DFT results

Calculations on monoclinic WMo₂ReS₈ (Cm, no. 8) (ε_[010] = -1.5%, uniaxial) with GFN1-xTB (tight binding) (remark: doubtful: it relaxed to a cell whose proportions differ from the given one's by over 8%) yield a V/N of 17 Å3/atom. With SevenNet-l3i5 (machine-learned potential), we obtain for rhombohedral KLiNb₂O₆ (R3m, no. 160) (R3m-type order, 20% pairs of dissimilar atoms) a V/N of 15 Å3/atom. Calculations on tetragonal Mn₂FeNi (P4/mmm, no. 123) (ε_biax = -2.25% in the (100) plane) with MACE-MPA-0 (machine-learned potential) yield a V/N of 12 Å3/atom. Calculations on Ag2Mg2CS (P4mm) with AM05 yield a V/N of 18 Å3/atom. With rev-vdW-DF2, we obtain for 1T-TiS₂ (P3̄m1, no. 164) (ε_biax = +2% in the (0001) plane) a V/N of 19 Å3/atom. In the lab, unstrained TiS2 (P-3m1) shows a volume of 19.14 Å³/atom (diffraction). With DFT (PBEsol), we obtain for rhombohedral TaWCSi (R3m, no. 160) a V/N of 13 Å3/atom. With DFT (PBEsol), we obtain for Mg4ZrN4 (P-43m) a V/N of 13 Å3/atom. With SevenNet-l3i5 (machine-learned potential), we obtain for PbAl2ZrO6 (Imm2) a V/N of 11 Å3/atom. With DFT (PBEsol), we obtain for Ge-IV a V/N of 21 Å3/atom. Experimentally, Ge (Fd-3m) has a volume of 22.63 Å³/atom (diffraction). With PET-MAD-S 1.6 (machine-learned potential), we obtain for monoclinic In₃GaTe₂Se₂ (C2, no. 5) (ε_biax = +2.25% in the (010) plane) a V/N of 31 Å3/atom. With DFT-LDA, we obtain for Bi2STe2 (R3m) a V/N of 30 Å3/atom. In experiments on Bi2STe2 (R-3m), the volume is 32.29 Å³/atom (diffraction). Calculations on tetragonal Ti₂PdZn (P4/mmm, no. 123) with DFT (PBE) yield a V/N of 16 Å3/atom. Calculations on cubic BaSrHfPbO₆ (F4̄3m, no. 216) with DFT (PBEsol) yield a V/N of 15 Å3/atom. With PET-MAD-S 1.6 (machine-learned potential), we obtain for monoclinic Ag₅In₄Sn (Cm, no. 8) (ε_biax = +1% in the (010) plane) a V/N of 22 Å3/atom. With rev-vdW-DF2, we obtain for monoclinic TaPtS₄ (C2/m, no. 12) a V/N of 20 Å3/atom. Calculations on YGaN2 (P3m1) with DFT-LDA yield a V/N of 14 Å3/atom.